First-principles data

Ni3SnN in Pm-3m, -1.5% biaxial strain in the (111) plane
functional: BLYP
volume: 12.5 Å³ per atom

LiSc2NbO6 in R3, +4.5% biaxial strain in the (0001) plane, other dimensions held
functional: r2SCAN
lowest Γ-point phonon frequency excluding acoustic modes (imaginary reported as negative): 135.9 cm^-1

K₂HfTeO₆ in Fm-3m, No. 225, +2.4% uniaxial strain along [001]
functional: PBEsol
lowest Γ-point phonon frequency excluding acoustic modes (imaginary reported as negative): 113.0 cm^-1
average electronic part of the relative permittivity: 4.284
static refractive index n(0) averaged over directions: 2.070
birefringence (ne − no): 0.011

intermetallic TiAu₂Cd in Fm-3m, No. 225
functional: PET-OMat-S (machine-learned potential)
ΔHf: -0.31 eV atom⁻¹

WTlOBr4 in C2/m, +1.6% biaxial strain in the (100) plane
functional: LDA
DOS near EF (about ±0.2 eV): 0.867 states/eV per atom

TlHSe in P-1
functional: LDA
remark: doubtful: it relaxed to a cell whose proportions differ from the given one's by over 8%
ΔHf: -0.12 eV atom⁻¹

MgCdSe2 in P4/mmm
functional: r2SCAN
remark: without LO-TO splitting
highest phonon wavenumber at q = 0 (without LO–TO splitting): 176 cm^-1

intermetallic AlSc₂Zr in P4/mmm, No. 123, on the lattice of MgSc2Zr
functional: PBEsol
ab-plane ρ × λ: 13.13 10⁻¹⁶ Ω m²
out-of-plane (c-axis) ρλ product: 23.84 10⁻¹⁶ Ω m²

calcium aluminum fluoride (Ca₂AlF₈) in C2/m, No. 12
functional: PBEsol
elastic-constant Debye temperature TD: 422.8 K

Sc2FeAuC in P4/mmm, at 4 GPa
functional: LDA
DOS near EF (about ±0.2 eV): 0.639 states/eV per atom

Mg4YSc3Ir2 in Amm2, -2.25% biaxial strain in the (010) plane, other dimensions held
functional: PET-OMAD-S (machine-learned potential)
remark: without LO-TO splitting
highest phonon wavenumber at q = 0 (without LO–TO splitting): 273 cm^-1

Y₂Cu₂GeSn in P-6m2, No. 187
functional: r2SCAN
volume: 20.6 Å³ per atom

hafnium diantimonide in P4/nmm, No. 129
functional: PET-OMAD-S (machine-learned potential)
lowest Γ-point phonon frequency excluding acoustic modes (imaginary reported as negative): 68.48 cm^-1

tantalum tungsten molybdenum arsenide (TaWMoAs₃) in R3, No. 146, on the lattice of TaWMoP3
functional: PET-OMat-S (machine-learned potential)
remark: without LO-TO splitting
highest phonon wavenumber at q = 0 (without LO–TO splitting): 339 cm^-1

NbSi₃C₄ in R3m, No. 160
functional: GFN1-xTB (tight binding)
theoretical Eg: 0.00 eV

Lu2Si2O7 in C2/m
functional: HSE06
theoretical minimum vertical band gap: 6.553 eV
expt.: optical gap = 7.15 eV (10 K, exciton peak in synchrotron VUV luminescence excitation)

KRbMgZn₂Se₄ in Cm, No. 8
functional: SevenNet-l3i5+D3(BJ) (machine-learned potential)
volume: 25.1 Å³ per atom

K₂ScSbTe₂S₂ in P2/m, No. 10
functional: r2SCAN
ΔHf: -1.15 eV atom⁻¹

Ta₃GeC in Cmcm, No. 63
functional: r2SCAN
volume: 14.5 Å³ per atom

Al₆P₅As in P-4m2, No. 115, -1.6% uniaxial strain along [001]
functional: GFN1-xTB (tight binding)
volume: 21.4 Å³ per atom

CsYTeSe in R3m
functional: PET-MAD-S 1.6 (machine-learned potential)
bulk modulus: 32 GPa

SnB2TiS6 in R-3, +0.5% biaxial strain in the (0001) plane
functional: PBEsol
remark: doubtful: the gap is so narrow that the bands may be crossed or inverted
theoretical minimum vertical band gap: 0.295 eV

ilmenite-type LiNbO3 in R-3, +1% biaxial strain in the (0001) plane
functional: r2SCAN+D3(BJ)-ATM
remark: without LO-TO splitting
highest phonon wavenumber at q = 0 (without LO–TO splitting): 783 cm^-1
expt.: unstrained LiNbO3 (R-3): highest zone-centre phonon = 738 cm⁻¹ (powder, Raman scattering)

intermetallic AuSn in Pnma, No. 62
functional: r2SCAN
remark: without LO-TO splitting
highest phonon wavenumber at q = 0 (without LO–TO splitting): 144 cm^-1